First-principles data

According to r2SCAN+rVV10, Pa₆CBr₁₅ in Im3̄m has an average volume per atom of 30.6 Å³/atom.
According to r2SCAN+rVV10, RbSb in P21/c has an average volume per atom of 41.4 Å³/atom. When it is measured, the volume is 41.24 Å³/atom (293 K, diffraction).
At the r2SCAN+rVV10 level, K₂TlAs in P2₁/m shows an average volume per atom of 34.6 Å³/atom.
At the DFT-r2SCAN level, La₂Ni₄GeSi₃ in P4̄m2 shows an average volume per atom of 16.3 Å³/atom.
According to DFT-r2SCAN, Ba₃MgIr₂O₉ in P3̄m1 has an average volume per atom of 13.2 Å³/atom.
According to r2SCAN+rVV10, Ta₂Sb₅S₁₂ in C2/m has an average volume per atom of 23.6 Å³/atom.
At the DFT-r2SCAN level, MgNi₄Ga₃ in R3̄m shows an average volume per atom of 12.3 Å³/atom.
According to DFT-r2SCAN, Rh₂Al₈Si in C2/m has an average volume per atom of 15.2 Å³/atom.
According to DFT-r2SCAN, Sc₆GaP₂ in Immm has an average volume per atom of 19.8 Å³/atom.
According to DFT-r2SCAN, Na₄P₃ in Cmcm has an average volume per atom of 21.7 Å³/atom.
According to r2SCAN+rVV10, La₄B₄Br₅ in C2/m has an average volume per atom of 25.5 Å³/atom. When it is measured, the volume is 25.61 Å³/atom (diffraction).
According to r2SCAN+rVV10, C₁₂H₁₆Br₂ in P2₁/c has an average volume per atom of 9.2 Å³/atom.